{"compound": "InNbCu4", "space_group": "F-43m", "method": "HSE06 hybrid DFT", "net moment [μB/atom]": 0.33}
{"compound": "Hf₂SiC", "space_group": "P6₃/mmc", "method": "HSE06 hybrid DFT", "density of states within about 0.2 eV of the Fermi level [states/eV per atom]": 0.255, "shear modulus (Hill average) [GPa]": 118.0, "Young's modulus (Hill average) [GPa]": 288.1, "elastic constant C11 [GPa]": 311.0, "elastic constant C12 [GPa]": 77.42, "elastic constant C13 [GPa]": 113.2}
{"compound": "2H-WS2", "space_group": "P63/mmc", "system": "+1.5% biaxial strain in the (0001) plane", "method": "vdW-DF3-opt2", "energy relative to the unstrained cell [meV/atom]": 6.665, "mean in-plane stress, positive in tension [GPa]": 4.191}
{"compound": "SnSi5C6", "space_group": "P31m", "method": "PET-MAD-S 1.6 (machine-learned potential)", "lowest optical phonon at the zone centre (negative if imaginary) [cm⁻¹]": 194.4, "mean lattice thermal conductivity at 300 K [W/(m K)]": 128.1, "lattice thermal conductivity across the c axis at 300 K [W/(m K)]": 126.3, "lattice thermal conductivity along the c axis at 300 K [W/(m K)]": 131.8, "mean lattice thermal conductivity at 300 K with a single isotope of each element [W/(m K)]": 147.9}
{"compound": "gallium nitride (GaN)", "space_group": "R3m", "method": "PBE0+SOC", "calculated band gap [eV]": 3.77, "measured": "GaN (P63mc): band gap 3.39 eV (300 K)"}
{"compound": "Pt₃Cu₂", "space_group": "R3̄m", "method": "optB86b-vdW", "density of states within about 0.2 eV of the Fermi level [states/eV per atom]": 0.858}
{"compound": "Hg₂At₃Br", "space_group": "Cm", "method": "PET-MAD-S 1.6+D3(BJ) (machine-learned potential)", "energy of formation [eV/atom]": -0.48}
{"compound": "LaPdBi₂", "space_group": "P4/nmm", "method": "SevenNet-l3i5 (machine-learned potential)", "remark": "without LO-TO splitting", "top optical phonon [cm-1]": 111}
{"compound": "YInOSe2", "space_group": "P4/nmm", "method": "DFT (PBEsol)", "remark": "without LO-TO splitting", "top optical phonon [cm-1]": 488}
{"compound": "Pt₃Ni₂", "space_group": "C2/m", "system": "keeping the Rh₃Ni₂ lattice", "method": "DFT-LDA", "net moment [μB/atom]": 0.00}
{"compound": "Sr2IrCu", "space_group": "R3m", "method": "DFT (PBEsol)", "density of states within about 0.2 eV of the Fermi level [states/eV per atom]": 0.578, "mean Fermi velocity [10⁵ m/s]": 2.396, "shear modulus (Hill average) [GPa]": 12.90, "Young's modulus (Hill average) [GPa]": 33.81, "elastic constant C11 [GPa]": 88.88, "elastic constant C12 [GPa]": 35.96}
{"compound": "SrInClBr₂", "space_group": "P2₁/m", "method": "r2SCAN meta-GGA", "mean electron mass [m_e]": 0.98}
{"compound": "LuRu₂Ga₂B", "space_group": "P4/mmm", "method": "DFT (PBEsol)", "resistivity times mean free path, ρλ (in the basal plane) [10⁻¹⁶ Ω m²]": 20.41, "resistivity times mean free path, ρλ (along c) [10⁻¹⁶ Ω m²]": 24.98, "Poisson's ratio (Hill average)": 0.272, "longitudinal speed of sound in a polycrystal [km/s]": 5.474, "transverse speed of sound in a polycrystal [km/s]": 3.063, "elastic Debye temperature [K]": 411.2}
{"compound": "NiCu₄", "space_group": "I4/m", "method": "r2SCAN+rVV10", "density of states within about 0.2 eV of the Fermi level [states/eV per atom]": 0.405}
{"compound": "ScPdAs", "space_group": "F4̄3m", "method": "r2SCAN meta-GGA", "density [g/cm³]": 6.609, "mean distance to the nearest neighbour [Å]": 2.643, "lattice constant a [Å]": 6.104, "mean distance from the As site to its 4 nearest neighbours [Å]": 2.643}
{"compound": "FeCu4S4", "space_group": "I-42m", "system": "+3% uniaxial strain along [001]", "method": "r2SCAN meta-GGA", "calculated band gap [eV]": 0.00}
{"compound": "Au₃Zn", "space_group": "P6̄m2", "method": "DFT (PBEsol)", "phonon-limited resistivity at 300 K [μΩ cm]": 7.5}
{"compound": "MgCdSTe", "space_group": "P3m1", "method": "HSE06 hybrid DFT", "calculated smallest direct gap [eV]": 1.550}
{"compound": "Ba₃BrCl₅", "space_group": "Amm2", "method": "DD-RSH-CAM", "calculated smallest direct gap [eV]": 7.288}
{"compound": "MgCd₂Se₂Te", "space_group": "Imm2", "system": "keeping the MgZn₂Se₂Te lattice", "method": "r2SCAN meta-GGA", "calculated band gap [eV]": 1.92}
{"compound": "L12 Pt₃Sn", "space_group": "Pm3̄m", "method": "sX-LDA", "calculated band gap [eV]": 0.00}
{"compound": "Hg3Zn4Se7", "space_group": "R3", "system": "on the lattice of Cd3Zn4Se7", "method": "HSE06 hybrid DFT", "calculated smallest direct gap [eV]": 1.147}
{"compound": "InGaPAs", "space_group": "Pm", "method": "MS0", "calculated band gap [eV]": 0.66}
{"compound": "ScZn₂Al", "space_group": "P4/mmm", "system": "keeping the ScZn₂Ga lattice", "method": "r2SCAN meta-GGA", "mean distance to the nearest neighbour [Å]": 2.830, "mean distance from the Al site to its 12 nearest neighbours [Å]": 2.854}
{"compound": "double perovskite Ba₂ScNbO₆", "method": "r2SCAN meta-GGA", "remark": "without LO-TO splitting", "top optical phonon [cm-1]": 794}
{"compound": "In₂Al₄N₃As₃", "space_group": "P3m1", "method": "HSE06 hybrid DFT", "energy of formation [eV/atom]": -0.31}
{"compound": "Y₃RhAl₃Ge₂", "space_group": "P6̄2m", "method": "r2SCAN meta-GGA", "density of states within about 0.2 eV of the Fermi level [states/eV per atom]": 0.274}
{"compound": "Zn₂VO₄", "space_group": "C2/m", "method": "DFT (PBEsol)", "net moment [μB/atom]": 0.14}
{"compound": "BaSr₂Bi₂", "space_group": "P3̄m1", "method": "DFT (PBEsol)", "remark": "without LO-TO splitting", "top optical phonon [cm-1]": 113}
{"compound": "full-Heusler FeCo₂Ge", "system": "[111] axis strained uniaxially by +1.6%", "method": "LAK", "net moment [μB/atom]": 1.50, "measured": "unstrained FeCo2Ge (Fm-3m): saturation moment per atom 1.427 μB (polycrystal, 1.8 K, VSM)"}
{"compound": "Sc3Al2N5", "space_group": "R-3m", "system": "+1% biaxial strain in the (0001) plane", "method": "r2SCAN meta-GGA", "lowest optical phonon at the zone centre (negative if imaginary) [cm⁻¹]": 121.7}
{"compound": "ZrTaNb", "space_group": "I4mm", "system": "on the lattice of TiTaNb", "method": "DFT (PBEsol)", "resistivity from phonons at 300 K (in the basal plane) [μΩ cm]": 35.64, "resistivity from phonons at 300 K (along c) [μΩ cm]": 52.14, "electron-phonon coupling constant λ": 1.630, "electrons' mean free path at 300 K [nm]": 1.523}